1. CsMgInBr2Cl4 [C2]: DFT (r2SCAN) (remark: doubtful) hole mass (harmonic mean over directions) 3.957 m_e
2. Hf-In-Al compound Hf2InAl [I-4m2]: MACE-MPA-0 (machine-learned potential) volume 20 Å³/atom
3. β-ZrSi [Cmcm], -1.2% uniaxial strain along [010]: DFT (r2SCAN) volume 17 Å³/atom; vs experimental value: unstrained ZrSi (Cmcm): volume 17.49 Å³/atom (diffraction)
4. Zr2GaC [R3m]: DFT (PBEsol) (remark: without LO-TO splitting) highest zone-center phonon frequency 587 cm-1